DFT-PBE predicts that Zr<sub>2</sub>LaKO<sub>6</sub> (I-42m) (+4.5% (100) biaxial strain) has a theoretical lowest direct bandgap of 3.433 eV. HSE06@PBE predicts that InGaAl2N4 (Pm) (+2.25% biaxial strain in the (010) plane, other dimensions held) has a theoretical lowest direct bandgap of 2.508 eV. Measurements on GaS (P63/mmc) find a smallest direct gap of 3.05 eV. DFT-HSE06 predicts that hexagonal gallium(II) sulfide has a theoretical lowest direct bandgap of 2.635 eV. GLLB-SC predicts that In2GaAl3P2N4 (P1) has a theoretical lowest direct bandgap of 2.557 eV. HSE03 predicts that a sheet of MgZnBr4 has a theoretical lowest direct bandgap of 4.821 eV. In experiments on Si3N4 (P31c), the optical gap is 5.6 eV (powder, diffuse reflectance edge). PBE0 predicts that alpha-Si3N4 (P31c) has a theoretical lowest direct bandgap of 6.888 eV. When unstrained HfO2 (monoclinic, P21/c) is measured, the smallest direct gap is 5.61 eV (powder, 300 K, diffuse reflectance). DFT-PBEsol predicts that monoclinic HfO2 (P21/c) (+1.5% biaxial strain in the (001) plane) has a theoretical lowest direct bandgap of 4.002 eV. GLLB-SC predicts that TiZr<sub>2</sub>HfO<sub>8</sub> (P2) (P = 6 GPa) has a theoretical lowest direct bandgap of 5.567 eV. As measured, PbSe0.5Te0.5 (alloy, Fm-3m) has a band gap of 0.3 eV (300 K, optical gap). SCAN gives Pb<sub>2</sub>SeTe (P-4m2) a theoretical lowest direct bandgap of 0.783 eV. TPSS predicts that TiSc<sub>2</sub>SrO<sub>6</sub> (P4/mmm) has a theoretical lowest direct bandgap of 0.357 eV. PBEsol+D3 gives a sheet of CdI2 (+3% biaxial strain in its plane) a theoretical lowest direct bandgap of 2.790 eV. HSE06@PBE gives an isolated sheet of Ga<sub>4</sub>N<sub>3</sub>Cl<sub>3</sub> a theoretical lowest direct bandgap of 3.926 eV.